Simulation summary

DFT (PBE) gives Sn2ZnS3 [#156] (remark: without LO-TO splitting) a maximum zone-center phonon frequency (no LO-TO splitting) of 330 cm-1.
PET-OMat-S (machine-learned potential) gives MnPtGeSi [P21] (remark: without LO-TO splitting) a maximum zone-center phonon frequency (no LO-TO splitting) of 395 cm-1.
DFT (PBE) gives rhombohedral Al4C3 ((11-20) biaxial strain, ε = +2.4%) (remark: without LO-TO splitting) a maximum zone-center phonon frequency (no LO-TO splitting) of 786 cm-1. Experiment gives Al4C3 (R-3m) a highest zone-centre phonon of 864 cm⁻¹ (the highest of six Raman-active modes, at room temperature, by Raman spectroscopy, on a powder).
r2SCAN meta-GGA gives Ta2SiGe [#25] (uniaxial strain ε = +1% along [010]) (remark: without LO-TO splitting) a maximum zone-center phonon frequency (no LO-TO splitting) of 366 cm-1.
MACE-MPA-0 (machine-learned potential) predicts that sulvanite-type Cu3NbS4 (uniaxial strain ε = -1% along [001]) (remark: without LO-TO splitting) has a maximum zone-center phonon frequency (no LO-TO splitting) of 409 cm-1. When unstrained Cu3NbS4 (P-43m) is measured, the highest zone-centre phonon is 440 cm⁻¹ (infrared reflectivity).
PET-MAD-S 1.6 (machine-learned potential) gives TiAlN2 [#160] (remark: without LO-TO splitting) a maximum zone-center phonon frequency (no LO-TO splitting) of 750 cm-1.
DFT (PBE) predicts that ScGaN2 [#166] (constrained to the ScInN2 lattice) (remark: without LO-TO splitting) has a maximum zone-center phonon frequency (no LO-TO splitting) of 510 cm-1.
MACE-MPA-0 (machine-learned potential) predicts that TiMo3N4 [P-6m2] (remark: without LO-TO splitting) has a maximum zone-center phonon frequency (no LO-TO splitting) of 591 cm-1.
DFT (PBEsol) gives In3Sc2N5 [#166] (remark: without LO-TO splitting) a maximum zone-center phonon frequency (no LO-TO splitting) of 594 cm-1.
SevenNet-l3i5 (machine-learned potential) gives AgPO3 [#160] (remark: without LO-TO splitting) a maximum zone-center phonon frequency (no LO-TO splitting) of 1195 cm-1.
EAM (force field) gives Cu2AgAl [#225] (remark: without LO-TO splitting) a maximum zone-center phonon frequency (no LO-TO splitting) of 226 cm-1.
PET-OMat-S (machine-learned potential) gives HfMo2CN2 [#156] (remark: without LO-TO splitting) a maximum zone-center phonon frequency (no LO-TO splitting) of 660 cm-1.
DFT (PBEsol) gives rutile HfO2 (uniaxial strain ε = +2% along [110]) (remark: without LO-TO splitting) a maximum zone-center phonon frequency (no LO-TO splitting) of 783 cm-1. In the lab, unstrained HfO2 (P21/c) shows a highest zone-centre phonon of 773 cm⁻¹ (Raman scattering).
PBE+D4 gives CuSe [#131] (remark: without LO-TO splitting) a maximum zone-center phonon frequency (no LO-TO splitting) of 254 cm-1. In the lab, CuSe (hexagonal CuSe, P63/mmc) shows a highest zone-centre phonon of 262 cm⁻¹ (powder, micro-Raman spectroscopy).
GFN1-xTB (tight binding) predicts that NbW3S8 [#187] (remark: without LO-TO splitting) has a maximum zone-center phonon frequency (no LO-TO splitting) of 446 cm-1.
DFT (PBEsol) predicts that SnAl7 [#123] (remark: without LO-TO splitting) has a maximum zone-center phonon frequency (no LO-TO splitting) of 309 cm-1.
EAM (force field) gives L1₀-ordered AuAg ((100) biaxial strain, ε = -0.5%) (remark: without LO-TO splitting) a maximum zone-center phonon frequency (no LO-TO splitting) of 159 cm-1.
DFT (PBE) predicts that 2H-CuInO2 [P63/mmc] (+1.2% biaxial strain in the (0001) plane) (remark: without LO-TO splitting) has a maximum zone-center phonon frequency (no LO-TO splitting) of 673 cm-1. Experimentally, unstrained CuInO2 (3-layer polytype, R-3m) has a highest zone-centre phonon of 678 cm⁻¹ (powder, Raman).
MACE-MPA-0 (machine-learned potential) predicts that LiLaHfTiO6 [#216] (remark: without LO-TO splitting) has a maximum zone-center phonon frequency (no LO-TO splitting) of 871 cm-1.
PBE+D3(BJ) gives beta-InSe ((0001) biaxial strain, ε = +0.8%) (remark: without LO-TO splitting) a maximum zone-center phonon frequency (no LO-TO splitting) of 220 cm-1. In the lab, unstrained InSe (P63/mmc) shows a highest zone-centre phonon of 227 cm⁻¹ (micro-Raman at room temperature).
MACE-MPA-0 (machine-learned potential) predicts that Sc5Al3N8 [#10] (Pm-ordered, unlike-pair fraction 54%) (remark: without LO-TO splitting) has a maximum zone-center phonon frequency (no LO-TO splitting) of 682 cm-1.
MACE-MPA-0 (machine-learned potential) predicts that PdNiGeSi [#26] (remark: without LO-TO splitting) has a maximum zone-center phonon frequency (no LO-TO splitting) of 331 cm-1.
DFT (PBEsol) gives cubic SrF2 ((001) biaxial strain, ε = -0.75%) (remark: without LO-TO splitting) a maximum zone-center phonon frequency (no LO-TO splitting) of 292 cm-1. In the lab, unstrained SrF2 (fluorite, Fm-3m) shows a highest zone-centre phonon of 383 cm⁻¹ (300 K).
r2SCAN meta-GGA gives YbSi [#63] (uniaxial strain ε = -0.8% along [100]) (remark: without LO-TO splitting) a maximum zone-center phonon frequency (no LO-TO splitting) of 392 cm-1.